{"compound": "Th3O4Se2", "space_group": "I4/mmm, #139", "method": "HSE", "calculated energy gap [eV]": 2.01}
{"compound": "CrVO4-type thallium(III) phosphate", "method": "HSE", "calculated energy gap [eV]": 2.57}
{"compound": "Zr3Si4Te2", "space_group": "I4/mmm, #139", "method": "r²SCAN", "calculated energy gap [eV]": 0.00}
{"compound": "YTeI", "space_group": "Pmmn, #59", "method": "HSE", "calculated energy gap [eV]": 1.95}
{"compound": "SrB4N4Te", "space_group": "P21/m, #11", "method": "HSE", "calculated energy gap [eV]": 2.21}
{"compound": "NaYIn2Br6", "space_group": "P21/c, #14", "method": "r²SCAN", "calculated energy gap [eV]": 3.40}
{"compound": "zinc-blende InP", "space_group": "F-43m", "method": "HSE", "calculated energy gap [eV]": 1.42, "expt.": "band gap = 1.3 eV (300 K)"}
{"compound": "Be4Al5B11O28", "space_group": "P1", "method": "DD-r2SCANH", "calculated energy gap [eV]": 10.52}
{"compound": "chalcopyrite CuBS2", "method": "HSE", "calculated energy gap [eV]": 2.76, "expt.": "optical gap = 3.61 eV (at an unstated temperature, by diffuse reflectance, on a powder)"}
{"compound": "Bi2ThO4S", "space_group": "R-3m, #166", "method": "r2SCAN+rVV10", "calculated energy gap [eV]": 2.63}
{"compound": "BaScCu8", "space_group": "R-3m", "system": "no spin", "method": "r²SCAN", "calculated energy gap [eV]": 0.00}
{"compound": "ZnSnF6 (zinc hexafluorostannate)", "space_group": "R-3, #148", "method": "HSE", "calculated energy gap [eV]": 6.36}